Simulation summary

CsAg$_{2}$RhF$_{6}$ (space group R$\bar{3}$, no. 148) by rev-vdW-DF2 => theoretical band gap E$_{g}$ 1.49 eV
beta-C$_{2}$H$_{2}$O$_{4}$, at 4 GPa by QSGW => theoretical E$_{g}$ (direct) 7.898 eV
CaCrO$_{4}$ (space group I4$_{1}$/amd, no. 141) by DFT-r2SCAN => atomic volume 13.8 Å^3/atom [experiment: volume 13.89 Å³/atom (diffraction)]
HfZrO$_{4}$ (space group I$\bar{4}$m2, no. 119), at 10 GPa by DFT-PBEsol => atomic volume 13.3 Å^3/atom